Computed values

[MS2] VOCl in No. 59: V spin moment = 1.48 μB; vs measured: ordered moment 1.3 μB (for V, 2 K, neutron powder diffraction)
[revPBE] Magnéli phase V4O7: V spin moment = 1.29 μB
[r2SCAN+D3] VCo3 in No. 194: V spin moment = 1.14 μB, Co spin moment = 1.17 μB
[vdW-DF3-opt2] C15 ZrV2 in No. 227: V spin moment = 0.00 μB
[optB88-vdW] Ru2VGe in No. 225: V spin moment = 0.98 μB
[vdW-DF2] C40 VSi2 in P6422: V spin moment = 0.00 μB
[vdW-DF2] V5Ge3 in No. 140: V spin moment = 0.00 μB
[r2SCANh] NaVSi2O6 pyroxene: V spin moment = 1.51 μB
[PBE] rock-salt VN in Fm-3m: V spin moment = 0.00 μB
[rev-vdW-DF2] V6O13 in No. 12: V spin moment = 0.70 μB, O spin moment = 0.11 μB
[r2SCAN+D4] Magnéli phase V5O9: V spin moment = 1.28 μB
[PBE+D3] D022 VAl3: V spin moment = 0.00 μB